Computed values

Compound	Space group	System	measured	Functional	Remark	Result
B1 C1 Mg4	P3m1, #156	-	-	HSE06 hybrid DFT	-	theoretical electronic band gap 0.0 eV
Ni1 O6 Pb1 Tl2	C2, #5	V_O⁰ defect (site 2 of 3), 30-atom cell	-	r2SCAN+rVV10	-	average DOS within approximately ±0.4 eV of the Fermi level 0.223 states/eV per atom; electron spin polarization in an energy window around E_F -5.25 %; net spin magnetization integrated over the cell 2 μ_B; largest local magnetic moment (spin contribution) 1.563 μ_B
Ru2CoAl3	I4/mmm	-	-	SevenNet-0 (machine-learned potential)	-	formation energy from the elements -0.7 eV per atom
As1 Cd1 Na1	Pnma, #62	-	volume 22.71 Å³/atom (diffraction)	DFT (PBEsol)	-	mean atomic volume 22 Å³/atom
mu-Ta₆Fe₇(101̄1) slab	-	12.3 Å film	-	optPBE-vdW	doubtful	work function Φ 4.4 eV
HgZn3S3Te	P3m1	(11-20) surface, 10.0 Å film	-	r2SCAN meta-GGA	-	CBM depth below vacuum 4.1 eV
Co2 Sn3	P6₃/mmc, #194	-	-	MACE-MPA-0 (machine-learned potential)	-	G_VRH 42.34 GPa; Hill Young's modulus E_H 111.9 GPa; second-order elastic constant C11 157.8 GPa; second-order elastic constant C12 85.53 GPa; second-order elastic constant C13 81.19 GPa; second-order elastic constant C33 134.4 GPa
SrMgZn2	R-3m	(11-20) surface, 9.2 Å film	-	DFT-LDA	-	work function Φ 3.6 eV